We ran r2SCAN on a (100) slab of kyawthuite (BiSbO4) (same orientation, cut at a different position) (remark: may be polar) and found that its surface energy σ is 1.69 J/m2.

When ZrLi2O3 (Fddd) is calculated with HSE06, the calculated Eg^dir is 5.57 eV and the calculated band gap with SOC is 5.56 eV. In the lab, ZrLi2O3 (C2/c) shows a smallest direct gap of 5.5 eV (powder, UV-vis diffuse reflectance).

We ran r2SCAN on PdIr4OsTa2 (P4/mmm) and found that its mean atomic volume is 14.9 Å3/atom.

When Ag2GeO3 (Cmc2_1) is calculated with r2SCAN+rVV10, the calculated density is 6.64 g/cm^3, the energy above the lowest-energy combination of other phases is 61 meV atom⁻¹ and the cohesive energy is 4.10 eV/atom.

When GaSc3O6 (R-3) is calculated with r2SCAN, the formation energy is -3.40 eV/atom.

When Sr9Lu3ScGa2O18 (P-3) is calculated with r2SCAN, the shear elastic modulus is 65 GPa and the Young's modulus of elasticity is 164 GPa.

When Be3CdSe4 (I-42m) is calculated with r2SCAN+rVV10, the net magnetic moment μ is 0.00 Bohr magnetons per atom.

When Ti4V5 (I4/mmm) is calculated with PBEsol, the formation energy is 0.16 eV/atom.

We ran r2SCAN on Li6Ag3Ta15O44 (R-3) and found that its shear elastic modulus is 43 GPa and its Young's modulus of elasticity is 120 GPa.

When Na2Mo2O7 (C2/m) is calculated with PBEsol, the bulk modulus is 39 GPa.

We ran HSE06 on Ba2InNbO6 (Fm-3m) and found that its net magnetic moment μ is 0.00 Bohr magnetons per atom.

When Pt2Te3 (R-3m) is calculated with rev-vdW-DF2, the calculated density is 10.61 g/cm^3, the energy above the lowest-energy combination of other phases is -2 meV atom⁻¹ and the DOS at the Fermi level is 0.29 per eV per atom.

When Mg3Pd (P63/mmc) is calculated with r2SCAN, the shear elastic modulus is 21 GPa and the Young's modulus of elasticity is 56 GPa.

When Li3NaSi4O10 (C2/m) is calculated with r2SCAN+rVV10, the calculated density is 2.49 g/cm^3, the energy above the lowest-energy combination of other phases is 31 meV atom⁻¹ and the cohesive energy is 5.79 eV/atom.

We ran r2SCAN+U on 3R-AlCuO2 and found that its shear elastic modulus is 83 GPa and its Young's modulus of elasticity is 217 GPa.

We ran PBEsol on Ir4Mg2Ba3 (Amm2) and found that its calculated bandgap energy is 0.00 eV.